Simulation summary

Calculations on Ni₃MnFe (Cmcm) (at p = 7.5 GPa) with r2SCAN yield a length of lattice vector a of 3.309 angstrom, a lattice constant b of 18.34 angstrom, a c lattice constant of 3.663 angstrom, a mass per unit volume of 8.570 g/cc, a mean NN distance of 2.422 angstrom and a minimum first-shell distance around Mn of 2.468 angstrom.
Calculations on Sn₃Ge₂Si₇ (Cm) (uniaxial [001] strain of +2.4%) with r2SCAN yield a length of lattice vector a of 13.41 angstrom, a lattice constant b of 4.014 angstrom, a c lattice constant of 11.84 angstrom, a mass per unit volume of 4.035 g/cc, a mean NN distance of 2.439 angstrom and a minimum first-shell distance around Sn of 2.550 angstrom.
With r²SCAN+rVV10, we obtain for GaTa₂Cl₆ (C2/m) (-0.5% (001) biaxial strain) a length of lattice vector a of 12.70 angstrom, a lattice constant b of 3.304 angstrom, a c lattice constant of 10.58 angstrom, a mass per unit volume of 5.187 g/cc, a mean NN distance of 2.553 angstrom and a minimum first-shell distance around Cl of 2.487 angstrom.
Calculations on Co3PtNi2 (I41/amd) with PBEsol yield a length of lattice vector a of 3.585 angstrom, a c lattice constant of 21.02 angstrom, a mass per unit volume of 12.03 g/cc, a mean NN distance of 2.469 angstrom, a minimum first-shell distance around Pt of 2.535 angstrom and a longest Pt bond length in the first coordination shell of 2.543 angstrom.
With r2SCAN, we obtain for VNiGe (P-6m2) a length of lattice vector a of 4.008 angstrom, a c lattice constant of 2.728 angstrom, a mass per unit volume of 7.976 g/cc, a mean NN distance of 2.438 angstrom, a minimum first-shell distance around V of 2.686 angstrom and a longest V bond length in the first coordination shell of 2.728 angstrom.
With r²SCAN+D3(BJ), we obtain for TaZrSe₂Te₂ (P-3m1) (at p = 1 GPa) a length of lattice vector a of 3.714 angstrom, a c lattice constant of 12.76 angstrom, a mass per unit volume of 7.464 g/cc, a mean NN distance of 2.732 angstrom, a minimum first-shell distance around Ta of 2.788 angstrom and a longest Ta bond length in the first coordination shell of 2.788 angstrom.
Calculations on Bi (Im-3m) with r2SCAN yield a length of lattice vector a of 3.962 angstrom, a mass per unit volume of 11.16 g/cc and a mean NN distance of 3.432 angstrom. Experimentally, Bi (rhombohedral, R-3m) has a density of 9.8 g/cm³ (298 K).
With r2SCAN, we obtain for Sr₃GeO (Pnma) (+0.75% (001) biaxial strain) a length of lattice vector a of 7.219 angstrom, a lattice constant b of 10.20 angstrom, a c lattice constant of 7.107 angstrom, a mass per unit volume of 4.461 g/cc, a mean NN distance of 2.698 angstrom and a minimum first-shell distance around O of 2.570 angstrom. Measurements on Sr3GeO (Pnma) find a = 7.133, b = 10.097, c = 7.145 Å (diffraction, on the paper's own axes).
Calculations on Al4PAsSb2 (Cm) (-3% uniaxial strain along [001]) with HSE06 yield a length of lattice vector a of 13.81 angstrom, a lattice constant b of 4.191 angstrom, a c lattice constant of 6.980 angstrom, a mass per unit volume of 3.823 g/cc, a mean NN distance of 2.456 angstrom and a minimum first-shell distance around As of 2.422 angstrom.
With PBEsol, we obtain for Al₂MnV (P4/mmm) (-1.5% (001) biaxial strain) a length of lattice vector a of 2.651 angstrom, a c lattice constant of 7.585 angstrom, a mass per unit volume of 4.980 g/cc, a mean NN distance of 2.611 angstrom, a minimum first-shell distance around Mn of 2.598 angstrom and a longest Mn bond length in the first coordination shell of 2.651 angstrom.
Calculations on Pt₂MnSe₆ (C2/m) (ferromagnetic order) with r²SCAN+rVV10 yield a length of lattice vector a of 15.69 angstrom, a lattice constant b of 3.661 angstrom, a c lattice constant of 7.171 angstrom, a mass per unit volume of 7.581 g/cc, a mean NN distance of 2.499 angstrom and a lattice angle β of the conventional cell of 102.3 degrees.
With r2SCAN, we obtain for D019 V3Sn (P63/mmc) a length of lattice vector a of 5.615 angstrom, a c lattice constant of 4.502 angstrom, a mass per unit volume of 7.335 g/cc and a mean NN distance of 2.595 angstrom. In experiments on it, a = 5.694, c = 4.555 Å (diffraction).